Computed values

Compound; Space group; System; experiment; Method; Remark; Result
α-AgGaO₂; -; Ag-site Hg, 14.3% Hg; undoped AgGaO2 (R-3m): optical gap 2.38 eV (optical onset); WC; -; "calculated widest gap near the Fermi level 0.220 eV; calculated gap between filled and empty levels 0.000 eV"
MoSi₂O₆; C2/c; (001) slab, 9.7 Å film; -; DFT-r2SCAN; -; electron affinity 6.79 eV
Cu₃SbSe₄; Pmn2₁; neutral Sb vacancy defect, 32-atom cell; -; DFT-PBEsol; -; density of states within about 0.4 eV of the Fermi level 0.594 states/eV per atom
Rb2UO4; I4/mmm; (100) surface, 6.5 Å film; -; DFT-PBEsol; -; ionization potential 3.00 eV
SrAgAl₂Si; Imm2; (010) slab, 10.9 Å film; -; vdW-DF-C09; doubtful: it includes the strain energy of another functional's geometry; surface energy 1.20 J/m²
Sc₈Te₃Se₅; Imm2; -; -; AM05; doubtful: it includes the strain energy of another functional's geometry; energy of formation -1.47 eV per atom
zincblende InAs; F4̄3m; In-site W, 1 in 16; -; BLYP; doubtful; "net spin moment of the cell 1.074 μB; largest spin moment on one atom 0.713 μB"
Ti₃AlC; Cmcm; neutral Al vacancy defect, 30-atom cell, from the pure elements; -; PET-OMat-S (machine-learned potential); -; defect formation energy 2.59 eV